At the LDA+U level, ordered ZnS0.5Se0.5 [P3m1] (under 2 GPa pressure) shows a volume of 19.2 Å³ per atom.
According to DFT (LDA), NiCu [Pm-3m] has a volume of 10.5 Å³ per atom.
According to DFT-r2SCAN, LiNbO3-type magnesium metasilicate (under 3 GPa pressure) has a volume of 8.3 Å³ per atom. As measured, MgSiO3 (Pbca) at ambient pressure has a volume of 10.41 Å³/atom (diffraction).
At the PBEsol+D3 level, Cs2GeCl5Br [I4mm] (-0.8% [110] uniaxial strain) shows a volume of 28.2 Å³ per atom.